Simulation summary

r2SCAN+rVV10 run on B3Al2Sb5 (space group Imm2) (remark: doubtful: it includes the strain energy of another functional's geometry) finished: formation energy = 0.23 eV/atom
PET-OMat-S (machine-learned potential) run on CeAg2Ga2 (space group I4/mmm) finished: formation energy = -0.33 eV/atom
PBE+D3(BJ) run on monoclinic In3Se2S (space group Cm) finished: formation energy = -0.51 eV/atom
LDA run on trigonal Ga4TeSeS2 (space group P3m1) (remark: doubtful: it includes the strain energy of another functional's geometry) finished: formation energy = -0.49 eV/atom
LDA run on monoclinic Pb3GeO4 (space group Cm) finished: formation energy = -1.20 eV/atom
PBE run on ZrHfO4 (space group P-4m2) finished: formation energy = -3.45 eV/atom
LDA run on orthorhombic Pb2AlNbO6 (space group Pmm2) finished: formation energy = -2.49 eV/atom
r2SCAN run on orthorhombic Sr2HfTiO6 (space group Amm2) (remark: doubtful: it includes the strain energy of another functional's geometry) finished: formation energy = -3.59 eV/atom
PBEsol run on trigonal AuCu5Br6 (space group P3m1) finished: formation energy = -0.26 eV/atom
SevenNet-l3i5 (machine-learned potential) run on tetragonal BaAl2ZrO6 (space group P4/mmm) finished: formation energy = -2.84 eV/atom
RPBE run on orthorhombic Rb2Sr8Si3S5 (space group Fmm2) (remark: doubtful: it includes the strain energy of another functional's geometry) finished: formation energy = -0.90 eV/atom
PBE+D3(BJ) run on V2SSe3 (space group P3m1) finished: formation energy = -0.77 eV/atom
LAK run on tetragonal NaLaSn2O6 (space group P4/mmm) finished: formation energy = -2.42 eV/atom
LDA run on cubic CsKWF6 (space group F-43m) finished: formation energy = -2.72 eV/atom
revPBE run on L12 Pt3Sn (space group Pm-3m) finished: formation energy = -0.37 eV/atom; vs expt.: formation enthalpy -200.8 kJ/mol (298 K, direct calorimetry)
SevenNet-0 (machine-learned potential) run on TaAs (space group I41md) finished: formation energy = -0.48 eV/atom
r2SCAN+SOC run on rhombohedral Cd6Zn2S3Se5 (space group R3m) (remark: doubtful: it includes the strain energy of another functional's geometry) finished: formation energy = -0.64 eV/atom
vdW-DF-C09 run on SrPbZrRuO6 (space group I-4) (remark: doubtful: it includes the strain energy of another functional's geometry) finished: formation energy = -2.46 eV/atom
AM05 run on HfTaC2 (space group P4/mmm) finished: formation energy = -0.88 eV/atom
PBE+U run on triclinic Ba3FeGe5O14 (space group P1) finished: formation energy = -2.48 eV/atom
PET-MAD-S 1.6 (machine-learned potential) run on CaCd2S3 (space group Cmmm) finished: formation energy = -1.02 eV/atom
LDA run on tetragonal MoN (space group I4/mmm) finished: formation energy = -0.73 eV/atom; vs expt.: MoN (phase not stated): formation enthalpy -70 kJ/mol
PBEsol run on KHgAs (space group P63/mmc) finished: formation energy = -0.36 eV/atom
PET-OMat-S (machine-learned potential) run on orthorhombic HfTi4C2N3 (space group Imm2) finished: formation energy = -1.45 eV/atom